Calculated properties

NbZrCO [P4/mmm] (on the lattice of ZrNbCN) was studied in PBEsol+DMFT, where its largest paramagnetic-state d-shell local moment at long times equals 0.090 μ_B, its max. instantaneous d moment equals 1.636 μ_B and its quasiparticle mass enhancement equals 1.053. Within MACE-MPA-0 (machine-learned potential), AgPtZr4 [P4/mmm] is found to have a stiffness matrix element C44 of 78.85 GPa, a VRH Poisson's ratio of 0.326, a polycrystalline longitudinal sound velocity of 4.519 km/s, a S-wave velocity of the polycrystalline material of 2.295 km/s and an elastic-constant Debye temperature TD of 279.3 K. Within PET-OMAD-S (machine-learned potential), Cu2Ag3Zr3 [P-62m] is found to have a cell volume per atom of 17.6 Å^3/atom. LaSrS2F [P4/nmm] was studied in r²SCAN, where its conduction-band effective mass equals 0.48 m0. Within r2SCAN+rVV10, WHfS2Se2 [C2/m] (on the lattice of HfTiS2Se2) (remark: without LO-TO splitting) is found to have a top zone-centre optical mode of 318 cm^-1. Al2CuNiPt2Ti2 [P-4m2] (-2% uniaxial strain along [001]) was studied in HSE, where its theoretical electronic band gap equals 0.00 eV. Within r²SCAN, CdIrSr2 [Cm] (+0.75% biaxial strain in the (001) plane) is found to have a cell volume per atom of 36.1 Å^3/atom. AsPO2F6 [P-1] (at 2 GPa) was studied in r2SCAN+D3(BJ), where its theoretical electronic band gap equals 5.88 eV. ZnS (zinc sulfide) [I4/m] was studied in GGA-PBEsol (remark: without LO-TO splitting), where its top zone-centre optical mode equals 389 cm^-1. Measurements on ZnS (F-43m) find a highest zone-centre phonon of 278 cm⁻¹ (at 16 K, by Raman scattering). Within MACE-MPA-0 (machine-learned potential), Al2Zn2MgSr [P-3m1] is found to have a K0 of 49 GPa. Within r2SCAN+D3(BJ)-ATM, BaGeAs2O8 [C2/m] is found to have a theoretical Eg (direct) of 3.954 eV. InAg2Au3 [P-6m2] was studied in PET-OMAD-S (machine-learned potential), where its cell volume per atom equals 17.7 Å^3/atom. V5Mo2 [I4/mmm] was studied in GGA-PBEsol, where its density of electronic states g(E) within roughly 0.2 eV on either side of the Fermi level equals 1.182 states/eV per atom. AuP [Imma] was studied in GGA-PBEsol, where its K0 equals 60 GPa. Within HSE, LiAlO2 (lithium aluminate) [I-42d] is found to have a theoretical electronic band gap of 6.96 eV. Within LDA, IrCr2 [Fd-3m] is found to have a ΔEf of -0.14 eV/atom. ZnMgSeS [Cc] was studied in BEEF-vdW, where its cell volume per atom equals 23.6 Å^3/atom. BaNi2P2 [I4/mmm] (+1.2% biaxial strain in the (001) plane) was studied in vdW-DF3-opt1, where its cell volume per atom equals 18.1 Å^3/atom. Within PET-OMAD-S (machine-learned potential), Na5AuO2Te [P4/mmm] is found to have a stiffness matrix element C44 of 8.28 GPa, a VRH Poisson's ratio of 0.317, a polycrystalline longitudinal sound velocity of 3.543 km/s, a S-wave velocity of the polycrystalline material of 1.833 km/s and an elastic-constant Debye temperature TD of 220.3 K. AuAgCo2Ca2Ge4 [C222] was studied in HSE12s (remark: not the ground state; doubtful), where its cell volume per atom equals 19.4 Å^3/atom. Within GGA-PBEsol, Ag2Cu [P63/mmc] (on the lattice of Pt2Cu) is found to have a density of electronic states g(E) within roughly 0.2 eV on either side of the Fermi level of 0.263 states/eV per atom, a Drude ħω_p (rms average over x, y and z) of 8.929 eV, a basal-plane Drude plasma energy ħω_p of 8.981 eV, a Drude ħω_p (c-axis component) of 8.824 eV, a ρ0λ averaged over transport directions of 7.907 10⁻¹⁶ Ω m² and a (ρλ)_ab of 7.726 10⁻¹⁶ Ω m². Zn2CuPd [P4/mmm] was studied in GGA-PBEsol, where its ΔEf equals -0.33 eV/atom. Within r²SCAN, PtPdK4S4 [Cm] is found to have a ΔEf of -1.10 eV/atom. BaAl2S4 (barium thioaluminate) [I422] was studied in G0W0+BSE, where its refractive index at 589 nm including excitonic effects equals 2.156. Within rigid-ion Morse (force field), Zn5Ca3O8 [P3m1] is found to have a cell volume per atom of 14.0 Å^3/atom. Ga3IrLa [I4mm] was studied in SevenNet-0 (machine-learned potential), where its lowest zone-centre optic mode frequency (negative when imaginary) equals 52.87 cm^-1. Within GGA-PBEsol, Al6GaAs5Sb2 [R3m] (remark: without LO-TO splitting) is found to have a top zone-centre optical mode of 377 cm^-1. γ-TaNO (-2.4% biaxial strain in the (001) plane) was studied in r²SCAN, where its strain-induced change in total energy equals 24.38 meV/atom and its average of the two in-plane principal stresses (tension taken as positive) equals -12.21 GPa. Within HSE, CdHg2SnTe4 [I-4] is found to have a conduction-band effective mass of 0.24 m0. LiAu3Y4 [P4/mmm] was studied in r²SCAN, where its cell volume per atom equals 23.8 Å^3/atom. MgLa2Y [P4mm] was studied in MACE-MPA-0 (machine-learned potential), where its modulus of rigidity (Hill average) equals 17.98 GPa, its Hill Young's modulus EH equals 45.47 GPa, its stiffness matrix element C11 equals 53.82 GPa, its stiffness matrix element C12 equals 14.33 GPa, its stiffness matrix element C13 equals 28.86 GPa and its stiffness matrix element C33 equals 37.89 GPa. Sn6Cu3Ni2Co [R-3] was studied in HISS, where its density of electronic states g(E) within roughly 0.4 eV on either side of the Fermi level equals 0.330 states/eV per atom and its mixing energy relative to NiCuSn2 and CoCuSn2 in the P-3m1 structure equals 0.603 meV/atom.